Calculated properties

With PBE, we obtain for ordered EuSe0.5Te0.5 (R-3m) (+1.6% (0001) biaxial strain) a calculated band gap of 0.00 eV.
With SevenNet-0 (machine-learned potential), we obtain for Ba6O2PtSn (P4/mmm) an elastic constant C44 of 14.03 GPa, a Poisson's ratio (Hill average) of 0.354, a longitudinal speed of sound in a polycrystal of 3.306 km/s, a transverse speed of sound in a polycrystal of 1.570 km/s and an elastic Debye temperature of 163.9 K.
With rev-vdW-DF2, we obtain for In2Te5 (I4/m) an elastic constant C13 of 9.07 GPa, an elastic constant C33 of 52.01 GPa, an elastic constant C44 of 12.65 GPa, a Poisson's ratio (Hill average) of 0.205, a longitudinal speed of sound in a polycrystal of 2.627 km/s and a transverse speed of sound in a polycrystal of 1.600 km/s.
Calculations on beta-nickel monoaluminide with PBE yield a density of states within about 0.2 eV of the Fermi level of 0.411 states/eV per atom and a mean Fermi velocity of 7.378 10⁵ m/s.
With PBE, we obtain for ordered Sc0.8Ga0.2N (C2/m) a hole mass (harmonic mean over directions) of 0.441 m_e, a shear modulus (Hill average) of 128.2 GPa, a Young's modulus (Hill average) of 315.9 GPa, a Poisson's ratio (Hill average) of 0.232 and a longitudinal speed of sound in a polycrystal of 8.799 km/s.
With PBE, we obtain for GeSc4Te7 (P-3m1) an electron effective mass of 0.61 electron masses.
Calculations on ordered Ga0.8Al0.2P0.4As0.6 (R3m) (-2.25% (0001) biaxial strain) with PBEsol yield a strain normal to the (0001) plane of 1.107 %.
With PBE, we obtain for a two-dimensional structure of HgSSe2V (with the lattice vectors of HgPSe2S) an ionization energy of 5.25 eV.
Calculations on Li4Nb3Ti (Im-3m) (-3% (111) biaxial strain) with r2SCAN yield a lowest optical phonon at the zone centre (negative if imaginary) of 22.30 cm⁻¹.
Calculations on Ga2N3Y (P-3m1) with PET-MAD-S 1.6+D3(BJ) (machine-learned potential) yield an elastic constant C44 of 97.79 GPa, a Poisson's ratio (Hill average) of 0.296, a longitudinal speed of sound in a polycrystal of 7.159 km/s, a transverse speed of sound in a polycrystal of 3.852 km/s and an elastic Debye temperature of 576.9 K.
With PBEsol, we obtain for Al2CCuGe (P3m1) (remark: doubtful: it includes the strain energy of another functional's geometry) a formation energy of 0.28 eV per atom.
Calculations on Cu2La (P6/mmm) with MACE-MPA-0 (machine-learned potential) yield a volume of 21.1 Å³ per atom. As measured, Cu2La (P6/mmm) has a volume of 20.81 Å³/atom (diffraction).
Calculations on fcc cobalt metal (initial structure: fcc) with PBEsol yield a volume of 10.4 Å³ per atom. Experimentally, it has a volume of 11.13 Å³/atom (291 K, diffraction).
With PBEsol, we obtain for half-Heusler yttrium platinum bismuth a density of 11.13 g/cm³, a mean distance to the nearest neighbour of 2.880 Å, a lattice constant a of 6.650 Å and a mean distance from the Y site to its 4 nearest neighbours of 2.880 Å. Experimentally, it has a = 6.65 Å (half-Heusler, powder X-ray diffraction).
Calculations on Cd2O6SnZr (P4/mmm) with PBEsol yield a density of 6.616 g/cm³, a mean distance to the nearest neighbour of 2.176 Å, a lattice constant a of 4.068 Å, a lattice constant c of 8.051 Å and a mean distance from the Sn site to its 6 nearest neighbours of 2.017 Å.
Calculations on copper germanium telluride (Cu2GeTe3) (Imm2) ((100) plane strained biaxially by +2%, remaining dimensions unchanged) with PBEsol yield a mean distance to the nearest neighbour of 2.579 Å, a shortest distance from Ge to its first shell of neighbours of 2.655 Å and a longest distance from Ge to its first shell of neighbours of 2.733 Å.
Calculations on Sr2ZrSnO6 (Fm-3m) with r2SCAN yield a density of 5.766 g/cm³, a mean distance to the nearest neighbour of 2.215 Å, a lattice constant a of 8.214 Å and a shortest distance from Sn to another atom of 2.040 Å.
Calculations on ordered BaHf0.25Zr0.25Ti0.5O3 (Amm2) (+2% (100) biaxial strain) with PET-OMat-S (machine-learned potential) yield an energy relative to the unstrained cell of 8.379 meV/atom and a mean in-plane stress, positive in tension of 4.398 GPa.
Calculations on AlGa2LuO6 (Cm) with PBE yield a formation energy of -2.46 eV per atom.
Calculations on TaIr2WO8 (Cmm2) with LDA yield a formation energy of -1.96 eV per atom.
With WC, we obtain for NbSn2 (Fddd) (under uniaxial strain of +0.5% in the [010] direction) a density of states within about 0.4 eV of the Fermi level of 0.515 states/eV per atom.
With MS2, we obtain for a sheet of BiSbTe3 an ionization energy of 5.34 eV.
Calculations on CuNi2 (I4/mmm) with r2SCAN+rVV10 (remark: doubtful: it includes the strain energy of another functional's geometry) yield a formation energy of 0.06 eV per atom.
Calculations on lithium orthotitanate (Li4TiO4) (Cmcm) (under uniaxial strain of +1% in the [001] direction) with PET-OMat-S+D3(BJ) (machine-learned potential) yield a volume of 9.8 Å³ per atom.
Calculations on orthorhombic tridymite (silicon(IV) oxide) (C2221) (-2% (001) biaxial strain) with BKS (force field) (remark: without LO-TO splitting) yield a highest zone-center phonon of 1258 cm⁻¹. In the lab, unstrained SiO2 (P42/mnm) shows a highest zone-centre phonon of 966.2 cm⁻¹ (Raman).
Calculations on Zr (Fm-3m) with MS2 yield a volume of 22.9 Å³ per atom. In experiments on Zr (Im-3m), the volume is 23.72 Å³/atom (diffraction).
With PBEsol, we obtain for N3Sc2Y (P-3m1) (12 GPa) a calculated band gap of 0.00 eV.
Calculations on Hf2PtS2Se4 (P3m1) with LDA (remark: doubtful: the gap is so narrow that the bands may be inverted) yield a hole mass (harmonic mean over directions) of 0.257 m_e.
Calculations on scandium orthoaluminate (ScAlO3) (Cm) with rigid-ion Morse (force field) yield a volume of 11.2 Å³ per atom. Measurements on ScAlO3 (Pnma) find a volume of 9.30 Å³/atom (293 K, diffraction).
With PBE+U, we obtain for vanadium(II) oxide (VO) (R-3m) (+1% strain along the [0001] axis, no transverse cell relaxation) a magnetic moment of 0.00 μB per atom.
Calculations on rock-salt SrO (Fm-3m) (at 20 GPa) with B3LYP yield a calculated smallest direct gap of 5.150 eV. Experiment gives SrO (NaCl type, Fm-3m) at ambient pressure a smallest direct gap of 5.79 eV (single crystal, 2 K, direct gap at X point).
With PET-OMAD-S (machine-learned potential), we obtain for Ni3Sn2Sb2 (C2/m) (+2% biaxial strain in the (100) plane) an energy relative to the unstrained cell of 6.502 meV/atom and a mean in-plane stress, positive in tension of 2.851 GPa.